DFT results

orthorhombic CSi₇ (Amm2, no. 38), neutral silicon-on-carbon antisite (Si_C), 32-atom supercell; revPBE; density of states within about 0.4 eV of the Fermi level 0.080 states/eV per atom
LiI (P63mc), Te substituting for I, 1 in 18; revPBE+D3(BJ); theoretical widest gap near the Fermi level 3.238 eV; theoretical gap between filled and empty levels 0.539 eV; vs measured: LiI (P63mc): optical gap = 6.12 eV (film, exciton spectrum)
tetragonal potassium tetrafluorogallate (I4̄m2, no. 119); PBEsol; theoretical smallest direct gap 4.890 eV
Al3InN4 (Cmmm); revPBE; theoretical band gap 2.88 eV